At the LDA level, a sheet of TiVP2S6 (in-plane strain: -1.6%, biaxial) shows a net magnetization of 0.10 μ_B/atom.
According to MS2, Ni2RuGe (#225) (remark: doubtful) has a net magnetization of 0.18 μ_B/atom.
At the PBEsol level, CuPtMn2 (#216) (remark: not the ground state) shows a net magnetization of 1.76 μ_B/atom.
According to PBEsol, RuCoAl (#107) has a net magnetization of 0.70 μ_B/atom.
At the HSE06 level, MnPO3 (#12) shows a net magnetization of 0.00 μ_B/atom.
According to LAK, Sr2TiMnO6 (#123) (uniaxial strain ε = -1% along [100]) (remark: not the ground state) has a net magnetization of 0.30 μ_B/atom.
According to PBE, Ca2HfRuO6 (P4/mmm) (remark: doubtful) has a net magnetization of 0.20 μ_B/atom.
When Fe0.25Co0.25Ni0.25Pd0.25 (alloy, Fm-3m) is measured, the saturation moment per atom is 1.458 μB (50 K, isothermal magnetization curve). According to PBE, FeCoPdNi (Pmmm) has a net magnetization of 1.40 μ_B/atom.
At the PBE+U level, Sr4Mn2Fe7O17 (#1) shows a net magnetization of 0.53 μ_B/atom.
At the PBE level, HfTiV2O8 (#6) (+2.4% biaxial strain parallel to (010)) shows a net magnetization of 0.17 μ_B/atom.
At the PBEsol level, VAl3O6 (#146) (-1% biaxial strain parallel to (0001)) shows a net magnetization of 0.20 μ_B/atom.
Experiment gives Ni (fcc, Fm-3m) a saturation moment per atom of 0.61 μB (0 K). According to WC, hcp Ni has a net magnetization of 0.60 μ_B/atom.
At the PBE level, Mn3Ni3AsP2 (#174) shows a net magnetization of 0.79 μ_B/atom.
At the LDA (VWN) level, CaMn2Pb2 (#139) (FM state) shows a net magnetization of 1.42 μ_B/atom.
At the r²SCAN+rVV10 level, a sheet of VSeTe shows a net magnetization of 0.33 μ_B/atom.
Experimentally, Ni0.75Pd0.25 (alloy, Fm-3m) has a saturation moment per atom of 0.59 μB. At the LDA (VWN) level, PdNi3 (P4/mmm) shows a net magnetization of 0.54 μ_B/atom.
At the r2SCAN level, CoSO4 (Cmcm) (at 4.5 GPa) shows a net magnetization of 0.50 μ_B/atom.
According to LDA, MnGe3S2Se2 (#44) has a net magnetization of 0.62 μ_B/atom.
According to r²SCAN+rVV10, L12 Fe3Ni has a net magnetization of 2.13 μ_B/atom.
According to PBE, TaTi2N3 (#187) has a net magnetization of 0.20 μ_B/atom.
According to PBEsol, magnesiochromite (MgCr2O4) (in the MgTi2O4 lattice) has a net magnetization of 0.86 μ_B/atom.
At the PBE+U level, Fe2AgF6 (P42nm) shows a net magnetization of 0.11 μ_B/atom.
According to PBE, LaY3Ni4Si4 (#99) has a net magnetization of 0.01 μ_B/atom.
In experiments on unstrained CoPd (Fm-3m), the saturation moment per atom is 1.16 μB (extrapolated to 0 K and infinite field, magnetic induction). At the PBEsol level, CoPd (#187) (uniaxial strain ε = +0.75% along [0001]) shows a net magnetization of 1.12 μ_B/atom.
At the PBE level, Ti3Ni3B (#227) shows a net magnetization of 0.00 μ_B/atom.
Experiment gives LaCo5 (P6/mmm) a saturation moment per atom of 1.41 μB (4.2 K, magnetization). At the vdW-DF-C09 level, CaCu5-type LaCo5 (#191) shows a net magnetization of 1.08 μ_B/atom.
According to PBEsol, Fe3MnPt3Ni (#10) has a net magnetization of 1.70 μ_B/atom.
At the PBE level, MnFeNi2 (#47) (-3.6% biaxial strain parallel to (001)) shows a net magnetization of 0.00 μ_B/atom.
According to optB88-vdW, Mn2Fe2N (Cmmm) has a net magnetization of 1.31 μ_B/atom.
When unstrained Fe0.75Pt0.25 (Pm-3m) is measured, the saturation moment per atom is 2.15 μB. At the PBE level, L12 Fe3Pt (-2.4% biaxial strain parallel to (001)) shows a net magnetization of 2.05 μ_B/atom.
According to HSEsol, KLaRu2O6 (#123) (remark: doubtful) has a net magnetization of 0.40 μ_B/atom.
At the PBEsol level, Cs3V2CrF12 (#38) shows a net magnetization of 0.39 μ_B/atom.